Simulation summary

Calculations on GaIn₅Se₅Te [P3m1, trigonal] with BEEF-vdW yield a calculated widest gap near the Fermi level of 0.311 eV and a calculated gap between filled and empty levels of 0.311 eV.
With r2SCAN, we obtain for a neutral Hg interstitial in MgHgSe2 [P21/m] (32-atom cell) a calculated widest gap near the Fermi level of 0.497 eV and a calculated gap between filled and empty levels of 0.497 eV.
With LDA, we obtain for a neutral vacancy on the sulfur sublattice (site 2 of 6) in ordered SnS₁.₂Se₀.₈ [P3m1, trigonal] (45-atom supercell) a calculated widest gap near the Fermi level of 0.535 eV and a calculated gap between filled and empty levels of 0.535 eV. Experiment gives undoped SnS1.2Se0.8 (alloy, P-3m1) an optical gap of 1.71 eV (300 K, piezoreflectance).
Calculations on Zn3S2Se [P21] with r²SCAN+rVV10 yield a calculated widest gap near the Fermi level of 2.348 eV and a calculated gap between filled and empty levels of 2.348 eV.